Simulation summary

CuMgP₄O₁₂ (#15); hybrid DFT (HSE06); magnitude of the largest Cu magnetic moment within atomic spheres: 0.82 μ_B
SrAg₂PbCl₆ (#148); r²SCAN shifted to the HSE06 gap + SOC; n_o(589 nm): 1.92; n (E ∥ c, λ = 589 nm): 1.96
C₁₀H₁₀N₂O₂S (#9); r²SCAN+rVV10; C46: 1.5 GPa
C₉H₁₉NO₇ (#1); r²SCAN+rVV10; ∂E_g/∂p: -11.3 meV/GPa; calculated band gap volume deformation potential: 0.21 eV; calculated rate of change of the minimum vertical gap with the natural logarithm of volume: 0.09 eV; K: 18.8 GPa
Pd₈Al₂Sn (#12); DFT (r2SCAN); electric field gradient (EFG) V_zz at aluminum nuclei: 1.21 ×10²¹ V/m²; asymmetry parameter of the electric field gradient at Al: 0.79; Al quadrupolar coupling constant C_Q (absolute value): 4.30 MHz; maximum aluminum nuclear quadrupole resonance (NQR) frequency: 1.18 MHz; electric field gradient (EFG) V_zz at tin nuclei: -10.8 ×10²¹ V/m²; asymmetry parameter of the electric field gradient at Sn: 0.14
SrMnBi₂ (#139); r²SCAN+rVV10; dip position in the reflection spectrum: 620 nm; dip reflectance: 34 %
Ag₃CoF₆ (#14); r²SCAN+U; electric field gradient (EFG) V_zz at cobalt nuclei: 19.4 ×10²¹ V/m²; asymmetry parameter of the electric field gradient at Co: 0.05; Co quadrupolar coupling constant C_Q (absolute value): 197 MHz; maximum cobalt nuclear quadrupole resonance (NQR) frequency: 42.2 MHz
MnGe (C2/m); DFT (r2SCAN); fractional change in magnetic moment per fractional change in volume: 0.87; K: 70.0 GPa; vs observed: MnGe (cubic B20, P213): bulk modulus 106 GPa (powder, neutron diffraction under pressure)
RbNpTiO₅ (#15); DFT (r2SCAN); m_h at 12° to the (100) plane normal: 3.1 m_e; b-axis hole mass m_h,b: 8.6 m_e; hole effective mass at 12° from the c axis: 12 m_e
C₁₁H₁₁ClN₂O₃ (#2); r²SCAN+rVV10 shifted to the HSE06 gap; direct optical absorption onset E_onset at 1 μm⁻¹: 3.85 eV; calculated optical absorption onset relative to E_g: 0.04 eV; direct optical absorption onset E_onset at 10 μm⁻¹: 3.91 eV; absorption coefficient at 589 nm from direct transitions: 0.00 per μm; ideal solar cell efficiency for a 0.5 μm thick absorber with direct absorption only: 0.2 %
TiVCu4Zn2 (P4/mmm); DFT (r2SCAN); formation enthalpy: -0.07 eV/atom
La₂V₂N₃ (#12); DFT (r2SCAN); La 5d partial density of states at the Fermi level per eV per La atom: 0.38; La 4f partial density of states at the Fermi level per eV per La atom: 0.099; V 3d partial density of states at the Fermi level per eV per V atom: 0.95; N 2p partial density of states at the Fermi level per eV per N atom: 0.088
Ag3PtF8 (C222); DFT (r2SCAN); number of electrons in occupied 4d states per Ag atom: 9.7; barycentre of the filled part of the Ag 4d band referenced to the Fermi energy: -1.91 eV; number of electrons in occupied 5d states per Pt atom: 7.4; barycentre of the filled part of the Pt 5d band referenced to the Fermi energy: -4.48 eV; number of electrons in occupied 2p states per F atom: 5.6; barycentre of the filled part of the F 2p band referenced to the Fermi energy: -4.60 eV
TlInO₂ (#166); r²SCAN shifted to the HSE06 gap; n_o(589 nm): 2.93; n (E ∥ c, λ = 589 nm): 3.15
RbNaFe₂I₈ (#147); r²SCAN+U+rVV10; ⟨V_Bader⟩(Rb): 34.5 Å^3; ⟨V_Bader⟩(Na): 9.9 Å^3; ⟨V_Bader⟩(Fe): 14.2 Å^3; ⟨V_Bader⟩(I): 51.4 Å^3
MgMnV₅O₁₂ (#1); r²SCAN+U; C44: 29.3 GPa; C55: 50.5 GPa; C66: 52.0 GPa; C14: 6.2 GPa; C15: 14.0 GPa; C16: 9.1 GPa
C₁₅H₁₁NO₄ (#2); DFT (r2SCAN); r2SCAN-calculated gap in the absence of spin-orbit effects: 2.90 eV
Sc₄MgAgGa₂ (#166); DFT (r2SCAN); calculated band gap: 0.00 eV
C₁₁H₂₄BrNO₂ (#2); r²SCAN+rVV10; ∂E_g/∂p: 10.9 meV/GPa; calculated band gap volume deformation potential: -0.12 eV; calculated rate of change of the minimum vertical gap with the natural logarithm of volume: -0.12 eV; K: 11.4 GPa
GdAg6O8Cl (Fm-3m); hybrid DFT (HSE06); calculated band gap: 0.00 eV
CrRuAs₂ (#31); DFT (r2SCAN); average volume per atom: 15.6 Å^3/atom
RbGdTeSe (R3m), 155Gd Mössbauer spectrum; r²SCAN+rVV10; Gd Mössbauer isomer shift with respect to a source in SmPd₃: 0.53 mm/s; Gd Mössbauer quadrupole coupling constant e²qQ: 1.11 mm/s; electric field gradient (EFG) V_zz at gadolinium nuclei: 2.52 ×10²¹ V/m²; asymmetry parameter of the electric field gradient at Gd: 0.02
BaAcNpN₄ (#107); DFT (r2SCAN); ab-plane effective electron mass: 19 m_e
RbCdFeCl₅ (#15); r²SCAN+U+rVV10; ⟨V_Bader⟩(Rb): 27.6 Å^3; ⟨V_Bader⟩(Cd): 16.1 Å^3; ⟨V_Bader⟩(Fe): 13.8 Å^3; ⟨V_Bader⟩(Cl): 32.8 Å^3